MACE-MPA-0 (machine-learned potential) gives V_Ru⁰ in Ba₃Ru₂BiO₉ (P3̄m1) (30-atom cell, from the pure elements) a formation energy of 2.87 eV. r²SCAN+rVV10 gives Ti_Cu in Cu₂CdGeTe₄ (I4̄2m) (1 in 8) a substitution energy of -0.04 eV. hybrid DFT (HSE06) gives a Ca₃PdCu(010) slab (P2₁/m) (4.2 Å film) a calculated band gap of 0.00 eV. r²SCAN+SOC gives Pt_Ir (14-fold site) in Sc₂Ir₅P₂ (P4/mmm) (1 in 20) (remark: doubtful: it includes the strain energy of another functional's geometry) a substitution energy of -0.64 eV. hybrid DFT (HSE06) gives a SnGe₄Si(100) slab (I4̄m2) (8.2 Å film, hydrogen-capped) an ionization energy of 4.68 eV. PET-MAD-S 1.6 (machine-learned potential) predicts that a GaTaO₄(010) slab (Pna2₁) (4.6 Å film) has a surface energy of 1.75 J/m2. DFT (r2SCAN) predicts that Se substituting for Te in Nb3AsTe3 (P63/m) (1 in 18) has a substitution energy of -0.72 eV. vdW-DF-cx predicts that an ultrathin sheet of Bi₃InSb₂Te₉ (remark: doubtful) has an ionization energy of 5.24 eV. MACE-MPA-0 (machine-learned potential) predicts that Sb_Sn in Chevrel-phase Mo₆SnSe₈ (1 in 4) has a substitution energy of 0.99 eV. hybrid DFT (HSE06) predicts that a TaO₂(110) slab (I4₁/a) (6.8 Å film) has a calculated smallest direct gap of 1.408 eV. In experiments on TaO2 (P42/mnm), the band gap is 0.3 eV (film, spectroscopic ellipsometry). rev-vdW-DF2 gives a neutral Nb vacancy (site 2 of 4) in Nb4WCr3N4 (P4mm) (48-atom cell, from the pure elements) (remark: doubtful: it includes the strain energy of another functional's geometry) a formation energy of 3.44 eV. PBEsol+DMFT predicts that the (110) surface of CoPtNi3 (I4mm) (3.6 Å film) has a calculated band gap of 0.00 eV.